Computed values

At the HSE level, HoCrO4Br (space group C2/m, no. 12) (remark: 4f levels left out) shows a theoretical band gap of 1.2 eV.
Measurements on LiBO2 (P21/c) find an optical gap of 7.56 eV (vacuum-UV transmission cutoff). At the HSE level, γ-lithium metaborate shows a theoretical minimum direct energy gap of 9.29 eV and a theoretical Eg (with SOC) of 9.21 eV.
At the r²SCAN level, MgPdIn2 (space group Cmcm) shows a reflectivity at 450 nm of 67 %, a reflectivity at 550 nm of 65 %, a reflectivity at 633 nm of 64 % and a reflectivity at 650 nm of 64 %.
At the r²SCAN+rVV10 level, Rb3UPu2Se6 (space group C2/m) shows an energy above the ground-state hull of 0.0 meV atom⁻¹, a cohesive energy of the solid of 4.44 eV atom⁻¹, a ρ of 6.33 g/cm^3 and an E_form (SOC) of -1.739 eV atom⁻¹.
According to r²SCAN+U, CaLa2FeO6 (space group C2/m, no. 12) has a shortest Fe–O bond length of 1.86 Å, a shortest Ca–O bond length of 2.25 Å and a shortest La–O bond length of 2.30 Å.
At the r²SCAN+rVV10 level, C15H20O4S (space group P-1) shows a theoretical minimum direct energy gap of 3.65 eV.
At the r²SCAN level, CaPdZn2 (space group Cmcm, no. 63) shows an absolute value of eQV_zz/h at the palladium nucleus of 93.4 MHz, a frequency of the uppermost Pd NQR line of 28.0 MHz, a principal EFG component Vzz at the Zn site of -1.62 ×10²¹ V/m², a Zn-site field-gradient asymmetry parameter of 0.97, an absolute value of eQV_zz/h at the zinc nucleus of 4.79 MHz and a frequency of the uppermost Zn NQR line of 1.27 MHz.
According to r²SCAN shifted to the HSE06 gap, K3TaO4 (space group I-42m) has a direct absorption edge (α = 1 μm⁻¹) of 5.75 eV, a theoretical optical absorption onset relative to Eg of 0.77 eV, a direct absorption edge (α = 10 μm⁻¹) of 7.13 eV, an α_dir(589 nm) of 0.00 per μm and a η_max of an ideal 0.5 μm thick solar cell (direct transitions only) of 0.0 %.